First-principles data

[G₀W₀@r2SCAN] MgNbO4 in P-1, triclinic: one-shot GW band gap = 5.29 eV
[G₀W₀@r2SCAN] orthorhombic perovskite PrGaO3 (remark: 4f levels left out): one-shot GW band gap = 6.14 eV
[G₀W₀@r2SCAN] Tl4P2O7 in P-3m1, trigonal: one-shot GW band gap = 4.53 eV
[G₀W₀@r2SCAN] CsLaTe2 in R-3m, rhombohedral: one-shot GW band gap = 2.67 eV
[G₀W₀@r2SCAN] Ba2InO3F in P4/nmm, tetragonal, atoms: as cut: one-shot GW band gap = 4.32 eV [experiment: band gap = 4.28 eV (powder, diffuse reflectance)]
[G₀W₀@r2SCAN] Li2MgSiSe4 in Pmn21, orthorhombic: one-shot GW band gap = 4.44 eV
[G₀W₀@r2SCAN] IrSbSe4 in C2/m, monoclinic: one-shot GW band gap = 0.98 eV
[G₀W₀@r2SCAN] β-Sr2SiO4: one-shot GW band gap = 7.60 eV
[G₀W₀@r2SCAN] chalcopyrite BeGeP2: one-shot GW band gap = 1.80 eV
[G₀W₀@r2SCAN] In6TeO12 in R-3: one-shot GW band gap = 3.20 eV
[G₀W₀@r2SCAN] Bi4O7 in P-1, triclinic, against: water: one-shot GW band gap = 2.38 eV [experiment: band gap = 1.89 eV (optical gap quoted from earlier work)]
[G₀W₀@r2SCAN] Ac3AlS6 in Cmc21, orthorhombic: one-shot GW band gap = 3.89 eV